First-principles data

Task: estimate the r2SCAN result for CaMgGe (space group P4/nmm).
Answer: formation energy -0.6 eV/atom

Q: What does HSE06 give for barium tetrafluoroborate (space group C2/m)?
A: The calculated band gap is 10.6 eV.

Q: What does rev-vdW-DF2 give for BaMg4Sb2Te2 (space group R-3m)?
A: The formation energy is -0.8 eV/atom.

Task: estimate the r2SCAN result for TlICl (space group P21/c).
Answer: electronic permittivity by r2SCAN 4.95

Q: What does PBEsol, Reuss's bound at 300 K give for BaBi2 (space group P21/m)?
A: The Reuss bulk modulus at 300 K by PBEsol is 28.1 GPa.

Q: What does HSE06 give for InTiO(PO4) (space group Pna21)?
A: The calculated band gap is 2.3 eV.

Task: estimate the r2SCAN result for CuHg (space group Pnma).
Answer: density 13.18 g/cm³, energy above competing phases 180 meV/atom, cohesive energy 1.99 eV/atom and states at Fermi level 0.30 per eV per atom

Task: estimate the r2SCAN result for K4BaBi2 (space group R3m).
Answer: density 3.86 g/cm³ and cohesive energy 2.09 eV/atom

Task: estimate the r2SCAN result for K2Cu3Se3 (space group P-62m).
Answer: net magnetic moment 0.0 μB/atom

Q: What does r2SCAN give for MgZn2N2 (space group P-3m1)?
A: The density is 5.60 g/cm³ and the cohesive energy is 3.17 eV/atom.

Task: estimate the r2SCAN result for Rb2Zn3GaP4 (space group C222).
Answer: net magnetic moment 0.0 μB/atom

Q: What does r²SCAN with spin-orbit coupling give for KGa3 (space group I-4m2)?
A: The inversion energy by r2SCAN (negative if inverted) is 1.09 eV.

Task: estimate the r²SCAN, of the electrons alone, at long wavelengths result for LiSc2H3O2 (space group R3m).
Answer: refractive index 2.533 and birefringence 0.283

Q: What does PBEsol give for Sc2NF2 (space group P-3m1)?
A: The phonon-limited resistivity at 300 K along the best direction is 16.16 μΩ cm, the ratio of the highest to the lowest resistivity by direction is 333.03, the phonon-limited resistivity at 77 K by Ziman's formula is 1.25 μΩ cm, the rise of the phonon-limited resistivity with temperature at 300 K is 0.45 % per K, the Drude lifetime of the electrons at 300 K is 13.0 fs and the plasma energy in PBEsol is 3.94 eV.

Q: What does r2SCAN give for LiIn2SbO6 (space group Pmn21)?
A: The volume is 12 Å³/atom.

Q: What does r2SCAN give for Mg2NBr (space group Pmc21) (ISPIN = 1)?
A: The density is 3.08 g/cm³ and the cohesive energy is 3.47 eV/atom.

Task: estimate the r²SCAN+rVV10 result for BaSi6 (space group Cmcm).
Answer: volume 20 Å³/atom
In experiments on BaSi6 (Cmcm), the volume is 19.84 Å³/atom (293 K, diffraction).

Q: What does r2SCAN give for PtGeS (space group P213)?
A: The volume is 17 Å³/atom.

Q: What does r2SCAN give for LiCePd6 (space group Fm-3m)?
A: The volume is 16 Å³/atom.

Q: What does r2SCAN give for LiLuMgN2 (space group P3m1)?
A: The lattice thermal conductivity in its best direction at 300 K by the Boltzmann equation in r2SCAN is 11.29 W/(m K), the free path beyond which half of the heat is carried at 300 K by the Boltzmann equation in r2SCAN is 27.4 nm, the mean lattice thermal conductivity with one isotope of each element at 300 K by the Boltzmann equation in r2SCAN is 8.60 W/(m K) and the share of the heat-carrying phonons' scattering that is by four-phonon collisions at 300 K by the Boltzmann equation in r2SCAN is 7 %.

Q: What does HSE06 give for zinc indium sulfide (space group P21/m)?
A: The calculated least direct gap is 2.48 eV.
In the lab, ZnIn2S4 (hexagonal, P63mc) shows a band gap of 2.4 eV (powder, UV-vis diffuse reflectance).

Task: estimate the r2SCAN result for MgCo4BeSi2 (space group P4/mmm).
Answer: density 6.51 g/cm³, energy above competing phases 54 meV/atom, cohesive energy 4.55 eV/atom and states at Fermi level 0.17 per eV per atom

Task: estimate the HSE06 result for anatase TiO2 (space group I41/amd).
Answer: calculated least direct gap 4.03 eV and density 3.91 g/cm³
Experiment gives it a smallest direct gap of 3.5 eV (anatase) and a density of 3.893 g/cm³ (anatase, 298 K, X-ray diffraction).

Task: estimate the r²SCAN+rVV10 result for TlTaBr6Cl2 (space group P-1) (remark: without LO-TO splitting).
Answer: highest zone-center phonon frequency 353 cm-1